Calculated properties

[DFT (PBE)] GeSc2Te4 (I-4m2), In_Ge defect, 1 in 5: unit cell dimension a = 5.935 Å, lattice constant c = 11.82 Å, avg. dopant–NN distance (6 neighbors) = 3.066 Å, relative change in volume per atom = 1.265 %
[PET-OMat-S (machine-learned potential)] MgZn4S5 (R3m): formation enthalpy = -0.93 eV per atom
[DFT (PBEsol)] hcp Zn (P63/mmc): unit cell dimension a = 2.609 Å, lattice constant c = 4.815 Å, density ρ = 7.649 g/cc, mean nearest-neighbour distance = 2.609 Å, average distance from Zn to its 12 nearest neighbors = 2.725 Å [observed: a = 2.664, c = 4.945 Å (hcp, 298 K), density 7.14 g/cm³ (distorted hcp, 298 K)]
[PET-MAD-S 1.6 (machine-learned potential)] ScGa (Pm-3m): V/N = 18.7 Å3/atom [observed: ScGa (Cmcm): volume 19.98 Å³/atom (diffraction)]
[DFT (PBE)] (001)-oriented PtGa surface (P213), 9.9 Å film: calculated VBM–CBM gap = 0.00 eV [observed: bulk PtGa (B20, P213): band gap 0 eV (a metal, no gap)]
[AM05] KYS2 (R-3m), (11-20) surface, 8.1 Å film: specific surface energy = 0.67 J m⁻²
[DFT (PBEsol)] (10-10)-oriented CrMnTe2 surface (P-3m1), 7.1 Å film: DOS near E_F (about ±0.2 eV) = 0.615 states/eV per atom, spin polarization near E_F = 3.35 %, maximum site-projected spin moment = 3.669 μ_B
[HSE06@PBE] (11-20)-oriented Cd2SSe surface (P3m1), 8.4 Å film: IP = 6.58 eV
[DFT (PBEsol)] CeHfN2 (P4/mmm): formation enthalpy = -1.65 eV per atom
[HSE06 hybrid DFT] GeSi5N8 (I-4), Va_Si[0] defect (site 1 of 2), 28-atom cell: calculated widest gap in the density of states around E_F = 2.812 eV, calculated electronic gap between occupied and empty levels = 1.240 eV, total spin moment per cell = 4 μ_B, maximum site-projected spin moment = 0.469 μ_B
[r2SCAN meta-GGA] ilmenite-type MgSnO3 (R-3), Al substituting for Sn, 25% Al: calculated widest gap in the density of states around E_F = 3.753 eV, calculated electronic gap between occupied and empty levels = 0.000 eV [observed: MgSnO3 (phase not stated): optical gap 3.38 eV (film, direct allowed, spray-deposited from 1:1 Mg:Sn solution, annealed at 500 C, Tauc plot)]
[MACE-MPA-0 (machine-learned potential)] hexagonal Li3P, Si_P defect, 1 in 6: substitution energy E_sub = 2.36 eV
[MACE-MPA-0 (machine-learned potential)] ZrTi2FeNi2 (P21/m) (remark: doubtful; without LO-TO splitting): highest optical phonon frequency at Γ = 281 1/cm
[AM05] InBi (P4/nmm) (remark: doubtful: it includes the strain energy of another functional's geometry): formation enthalpy = 0.00 eV per atom
[HSE06 hybrid DFT] SrF2, (111) film, about 10 Å thick, with H for the outermost F: CBM depth below vacuum = 1.05 eV
[r2SCAN meta-GGA] Cs3P2Cl9 (P-3m1): formation enthalpy = -1.42 eV per atom
[DFT (PBE)] Al2PAs (R-3m): V/N = 17.4 Å3/atom
[HSE06@PBE] LaSH (P4/nmm), (100) surface, 12.2 Å film: calculated VBM–CBM gap = 1.70 eV
[PW91] (100)-oriented SnPb2S3 surface (Immm), 8.3 Å film: CBM depth below vacuum = 3.42 eV
[PBE+D3(BJ)] Sb4Se3S3 (P2/m), two-dimensional (2D) nanosheet, 2 layers: IP = 5.35 eV
[TPSS] HfZrGe2O8 (C2): calculated widest gap in the density of states around E_F = 4.288 eV, calculated electronic gap between occupied and empty levels = 4.288 eV
[optB88-vdW] In8SbPAs6 (Cm): V/N = 30.4 Å3/atom
[AM05] GaAl5N6 (P31m), C_N defect (site 2 of 3), 16.7% C: total spin moment per cell = 0.984 μ_B, maximum site-projected spin moment = 0.484 μ_B
[DFT (PBEsol)] MgSnN2 (P-6m2), C_N defect (next to 3 Mg and 2 Sn), 1 in 16: substitution energy E_sub = 4.07 eV